formula  symmetry  case  functional  remark  result  expt.
SrAgP  P6$_{3}$/mmc  (11$\bar{2}$0) surface, 8.7 Å thick  HSE06 hybrid DFT  -  calculated smallest valence-to-conduction band gap at the same k-point 0.898 eV  -
AgCuGeSe$_{3}$  Cc  -  HISS  -  calculated smallest valence-to-conduction band gap at the same k-point 0.808 eV  -
SrCl$_{4}$  P$\bar{1}$  -  r2SCAN meta-GGA  -  calculated smallest valence-to-conduction band gap at the same k-point 3.132 eV  -
chalcopyrite silver indium diselenide  I$\bar{4}$2d  (110) surface, 6.4 Å thick  HSE06 hybrid DFT  -  calculated smallest valence-to-conduction band gap at the same k-point 2.303 eV  bulk AgInSe2 (chalcopyrite, I-42d): band gap = 1.24 eV (300 K)
GaAlSeS  P3m1  sheet, 1 layer  N12-SX  -  calculated smallest valence-to-conduction band gap at the same k-point 3.596 eV  -
RbBeCl$_{3}$  Cmc2$_{1}$  -  HSE12s  -  calculated smallest valence-to-conduction band gap at the same k-point 6.783 eV  -
SnHg$_{3}$Se$_{4}$  Pmn2$_{1}$  -  HSE06 hybrid DFT  -  calculated smallest valence-to-conduction band gap at the same k-point 1.359 eV  -
Ag$_{2}$SnSe$_{3}$  Cmc2$_{1}$  -  HSEsol  -  calculated smallest valence-to-conduction band gap at the same k-point 0.703 eV  -
Al$_{4}$P$_{2}$AsSb  P3m1  (11$\bar{2}$0) surface, 4.0 Å thick  r²SCAN+rVV10  -  calculated smallest valence-to-conduction band gap at the same k-point 2.337 eV  -
InGa3P2As2  Cm  (010) surface, 10.0 Å film  HSE06@PBE  -  calculated smallest valence-to-conduction band gap at the same k-point 1.764 eV  -
GaAlAsSb  Pmm2  (100) surface, 6.3 Å film  HISS  -  calculated smallest valence-to-conduction band gap at the same k-point 1.236 eV  -
stannite copper cadmium germanium sulfide  -  (100) surface, 8.2 Å thick  SG4  -  calculated smallest valence-to-conduction band gap at the same k-point 0.736 eV  bulk Cu2CdGeS4 (orthorhombic wurtzite-like, Pmn21): band gap = 2.05 eV (quoted from earlier experiment)
CaSnS$_{2}$  P4/nmm  (101) surface, 7.6 Å thick  HSE06 hybrid DFT  -  calculated smallest valence-to-conduction band gap at the same k-point 2.222 eV  -
LiSnBr$_{3}$  R3c  (11$\bar{2}$0) surface, 7.2 Å thick  GW (G0W0 from r²SCAN)  -  calculated smallest valence-to-conduction band gap at the same k-point 5.396 eV  -
MgZrN$_{2}$  -  (001) film, ~11 Å slab cut parallel to {11-20} of the hexagonal parent structure, with Cd occupying the outermost Mg sites  HSE06 hybrid DFT  -  calculated smallest valence-to-conduction band gap at the same k-point 2.412 eV  -
Ga$_{4}$N$_{3}$P  -  (11-20) film, thickness t ≈ 8 Å (ordered-cell indices), Sb substitution at the outermost P sites  HSE12  -  calculated smallest valence-to-conduction band gap at the same k-point 1.496 eV  -
PdTl$_{2}$F$_{6}$  P$\bar{3}$m1  (10$\bar{1}$1) surface, 10.4 Å thick  HISS  -  calculated smallest valence-to-conduction band gap at the same k-point 4.315 eV  -
Ba$_{3}$RuN$_{3}$  P6$_{3}$/m  (0001) surface, 10.9 Å thick  HISS  doubtful: the gap is so narrow that the bands may be crossed or inverted  calculated smallest valence-to-conduction band gap at the same k-point 0.058 eV  -
Mg$_{2}$ZnS$_{2}$Se  Cmc2$_{1}$  (110) surface, 12.0 Å thick  HISS  -  calculated smallest valence-to-conduction band gap at the same k-point 4.444 eV  -
RhAl$_{3}$S$_{6}$  R$\bar{3}$  -  HISS  -  calculated smallest valence-to-conduction band gap at the same k-point 2.784 eV; reciprocal of the direction-averaged inverse hole effective mass 0.581 mₑ  -
InGaSSe  Pmn2$_{1}$  (100) surface, 3.9 Å thick  HLE16  -  calculated smallest valence-to-conduction band gap at the same k-point 1.609 eV  -
Ga$_{4}$GeSb$_{2}$Te  I$\bar{4}$2m  (100) surface, 12.1 Å thick  HISS  -  calculated smallest valence-to-conduction band gap at the same k-point 0.970 eV  -
CdInSbS  R3m  (11$\bar{2}$0) surface, 4.4 Å thick  HSE06 hybrid DFT  -  calculated smallest valence-to-conduction band gap at the same k-point 2.636 eV  -
Sc2PBi  P63/mmc  (11-20) surface, 3.8 Å film  HSEsol+SOC  -  calculated smallest valence-to-conduction band gap at the same k-point 1.173 eV  -